[HSE06] InGaNAs in Cm, (010) surface, 3.7 Å film: calculated bandgap energy = 2.30 eV
[HISS] Sr2CuGa in R3m, (11-20) facet, 8.7 Å film: calculated bandgap energy = 0.00 eV
[PBEsol] TlCdAsBr6 in P312, (11-20) facet, 10.4 Å film: calculated bandgap energy = 2.91 eV
[HSEsol] IrSn4 in P4/nbm, (100) surface, 9.5 Å film: calculated bandgap energy = 0.00 eV; vs experimental value: bulk IrSn4 (I41/acd): band gap 0 eV (a metal, no gap)
[LDA] V2CuGa in P21/m, (001) facet, 8.3 Å film: calculated bandgap energy = 0.00 eV
[r2SCAN] AlSbO4 in C2/m: calculated bandgap energy = 3.00 eV
[HSE06] CaSn2Te3 in Immm, (100) surface, 11.2 Å film: calculated bandgap energy = 0.71 eV
[r2SCAN] double perovskite Sr2CoOsO6 in I4/m, (100) facet, 5.5 Å film: calculated bandgap energy = 0.17 eV